Within r²SCAN, WHf2TaO8 in Cmm2 is found to have a near-Fermi-level density of states (DOS, window half-width ≈ 0.4 eV) of 0.538 states/eV per atom. Within PET-OMat-S (machine-learned potential), PdPtNiFe9 in Pm (remark: without LO-TO splitting) is found to have a highest-frequency Γ mode without LO–TO splitting of 280 cm⁻¹. In5PAs4 in I-4 (-1% uniaxial strain along [100]) was studied in LDA, where its E(ε) − E(0) equals 0.478 meV/atom and its uniaxial normal stress (compression negative) equals -0.521 GPa. SnSi3O8 in Cmmm was studied in PBE, where its a equals 6.094 Å, its lattice parameter b equals 6.290 Å, its unit cell dimension c equals 5.704 Å, its D_calc equals 5.027 g cm⁻³, its average nearest-neighbor distance equals 1.821 Å and its min. O–1NN distance equals 1.774 Å. SnGe3 in R3m (+0.5% biaxial strain in the (0001) plane) was studied in GFN1-xTB (tight binding), where its V/N equals 26.4 Å3/atom. aluminium nitride (AlN) in P63/mmc (-0.75% uniaxial strain along [11-20]) was studied in PBE (remark: without LO-TO splitting), where its highest-frequency Γ mode without LO–TO splitting equals 777 cm⁻¹. In the lab, AlN (F-43m) shows a highest zone-centre phonon of 646 cm⁻¹ (film, infrared spectroscopic ellipsometry). CdZn4MgTe6 in C2 was studied in PBEsol, where its ⟨dNN⟩ (Te site, 4-fold coordination) equals 2.688 Å. PdPtCo2 in Pmmm was studied in MACE-MPA-0 (machine-learned potential) (remark: without LO-TO splitting), where its highest-frequency Γ mode without LO–TO splitting equals 203 cm⁻¹.